Calculated properties

DFT-r2SCAN run on Mo2CoNiSi2 (space group R3m) finished: a = 3.872 Å, lattice constant c = 19.53 Å
DFT-r2SCAN run on Sr₂Rh₃Sn (space group R3̄m, no. 166), Na-on-Sr substitution (NaSr), 1 in 8 finished: a = 5.755 Å, lattice constant c = 12.73 Å, average nearest-neighbor distance at the 16-coordinate dopant site = 3.275 Å, volume change per atom = -1.388 %
DFT-PBEsol run on Co2FeAl (space group Fm-3m), Li substituting for Co, 1 in 16 finished: a = 5.629 Å, average nearest-neighbor distance at the 8-coordinate dopant site = 2.445 Å, volume change per atom = 0.197 %
DFT-r2SCAN run on RbCaH3 (space group Pm-3m) finished: a = 4.515 Å; vs measured: a = 4.547 Å (cubic perovskite, 298 K, XRD)
DFT-r2SCAN run on Ag3Zn3In (space group P63/m) finished: a = 7.583 Å, lattice constant c = 4.677 Å
DFT-r2SCAN run on ScPt₆Zn (space group P4/mmm, no. 123), Mg-on-Zn substitution (MgZn), 1 in 4 finished: a = 3.945 Å, lattice constant c = 7.859 Å, average nearest-neighbor distance at the 12-coordinate dopant site = 2.779 Å, volume change per atom = 0.304 %
DFT-r2SCAN run on SnGe₃ (space group R3̄m, no. 166), Si-on-Sn substitution (SiSn), 1 in 8 finished: a = 4.154 Å, lattice constant c = 40.69 Å, average nearest-neighbor distance at the 4-coordinate dopant site = 2.488 Å, volume change per atom = -1.949 %
DFT-r2SCAN run on RuAsO₄ (space group I4₁md, no. 109) finished: a = 6.345 Å, lattice constant c = 6.014 Å
DFT-HSE06 run on BaSrSbI (space group R3m, no. 160) finished: a = 4.965 Å, lattice constant c = 24.31 Å
DFT-r2SCAN run on hexagonal MgB₂ finished: a = 3.069 Å, lattice constant c = 3.510 Å; vs measured: a = 3.085, c = 3.519 Å (single crystal, single-crystal X-ray diffraction)
DFT-r2SCAN run on BaRh₃Ge₂ (space group P6/mmm, no. 191), Al-on-Ge substitution (AlGe), 1 in 12 finished: a = 5.874 Å, lattice constant c = 3.674 Å, average nearest-neighbor distance at the 6-coordinate dopant site = 2.534 Å, volume change per atom = 0.043 %
DFT-r2SCAN run on Cu₂SiS₃ (space group Cm, no. 8) finished: a = 6.353 Å, lattice parameter b = 10.91 Å, lattice constant c = 6.042 Å
DFT-r2SCAN run on Sr₂MgGa₃Al₄ (space group C222, no. 21), Ba-on-Sr substitution (BaSr), 1 in 6 finished: a = 6.256 Å, lattice parameter b = 6.264 Å, lattice constant c = 11.32 Å, average nearest-neighbor distance at the 16-coordinate dopant site = 3.505 Å, volume change per atom = 1.236 %
DFT-r2SCAN run on In2GaAl3P6 (space group P3m1) finished: a = 3.955 Å, lattice constant c = 19.59 Å
r2SCAN+rVV10 run on Nb₂WSe₂Te₄ (space group P3m1, no. 156) finished: a = 3.528 Å, lattice constant c = 21.44 Å
r2SCAN+D3(BJ) run on TiSn₃S₆Se₂ (space group P3m1, no. 156) finished: a = 3.648 Å, lattice constant c = 23.93 Å
DFT-r2SCAN run on Sc₄Rh₂NiGa (space group R3̄m, no. 166), Hf-on-Sc substitution (HfSc) (next to 1 Ga, 3 Ni, 4 Rh and 6 Sc), 1 in 16 finished: a = 4.571 Å, lattice constant c = 22.52 Å, average nearest-neighbor distance at the 14-coordinate dopant site = 2.954 Å, volume change per atom = 0.258 %
DFT-r2SCAN run on Cs₂HfBrI₅ (space group I4mm, no. 107), Te-on-Br substitution (TeBr), 1 in 4 finished: a = 8.342 Å, lattice constant c = 11.57 Å, avg. dopant–NN distance = 2.799 Å, volume change per atom = 0.488 %
DFT-r2SCAN run on CaC6 (space group P63/mmc), B substituting for C, 2.08% B finished: a = 4.342 Å, lattice constant c = 8.903 Å, average nearest-neighbor distance at the 3-coordinate dopant site = 1.500 Å, volume change per atom = -0.081 %
DFT-r2SCAN run on LiNbO₂ (space group P6₃/mmc, no. 194), Ru-on-Nb substitution (RuNb), 1 in 8 finished: a = 2.923 Å, lattice constant c = 10.40 Å, average nearest-neighbor distance at the 6-coordinate dopant site = 2.253 Å, volume change per atom = 0.496 %
DFT-r2SCAN run on TiNi₈ (space group I4/mmm, no. 139) finished: a = 7.475 Å, lattice constant c = 3.514 Å, density = 8.752 g cm⁻³, mean distance to the closest neighbouring atom = 2.465 Å, shortest nearest-neighbor distance = 2.460 Å
DFT-HSE06 run on Ra2MgF6 (space group I4/mmm) finished: a = 4.125 Å, lattice constant c = 16.92 Å, density = 6.812 g cm⁻³, mean distance to the closest neighbouring atom = 2.288 Å, shortest nearest-neighbor distance = 1.925 Å
DFT-r2SCAN run on RbKPb₂I₆ (space group R3, no. 146), Se-on-I substitution (SeI) (site 1 of 2), 1 in 18 finished: a = 8.678 Å, lattice constant c = 21.70 Å, average nearest-neighbor distance at the 4-coordinate dopant site = 3.172 Å, volume change per atom = -1.966 %
DFT-r2SCAN run on NiPt (space group Pmc2₁, no. 26), Mn-on-Ni substitution (MnNi) (next to 6 Ni and 6 Pt), 1 in 12 finished: a = 3.776 Å, lattice parameter b = 7.974 Å, lattice constant c = 5.310 Å, average nearest-neighbor distance at the 12-coordinate dopant site = 2.648 Å, volume change per atom = 0.889 %
DFT-r2SCAN run on Zr2Al2Si2C5 (space group R-3m), Ge substituting for C (4-fold site), 1 in 15 finished: a = 3.318 Å, lattice constant c = 41.77 Å, average nearest-neighbor distance at the 4-coordinate dopant site = 2.282 Å, volume change per atom = 5.211 %
DFT-r2SCAN run on Hf₆Zr₂CN₇ (space group Pmmm, no. 47) finished: a = 4.555 Å, lattice parameter b = 4.557 Å, lattice constant c = 9.114 Å
DFT-PBEsol run on TaMoFe₄, (101̄0)-oriented film, about 8 Å thick finished: a = 4.660 Å, lattice parameter b = 7.686 Å, mean distance to the closest neighbouring atom = 2.403 Å, separation of the outermost nuclei along the surface normal = 6.875 Å
r2SCAN+D3(BJ) run on Ta₃NbMoS₁₀ (space group Cm, no. 8), Cl-on-S substitution (ClS) (site 7 of 10), 1 in 30 finished: a = 5.701 Å, lattice parameter b = 3.292 Å, lattice constant c = 30.49 Å, average nearest-neighbor distance at the 3-coordinate dopant site = 2.540 Å, volume change per atom = -0.061 %
DFT-HSE06 run on InAl₂PSb₂ (space group P3m1, no. 156) finished: a = 4.276 Å, lattice constant c = 10.60 Å, density = 4.386 g cm⁻³, mean distance to the closest neighbouring atom = 2.596 Å, shortest nearest-neighbor distance = 2.548 Å
DFT-r2SCAN run on NiAs-type SnCu, As-on-Cu substitution (AsCu), 6.25% As finished: a = 4.193 Å, lattice constant c = 5.010 Å, average nearest-neighbor distance at the 8-coordinate dopant site = 2.792 Å, volume change per atom = 2.619 %
DFT-PBEsol run on Pb₆SnS₃Se₄ (space group P1, no. 1) finished: a = 4.238 Å, lattice parameter b = 9.481 Å, lattice constant c = 10.38 Å
DFT-PBEsol run on Na₂MnSnO₄ (space group P2/m, no. 10) finished: a = 5.543 Å, lattice parameter b = 3.168 Å, lattice constant c = 5.733 Å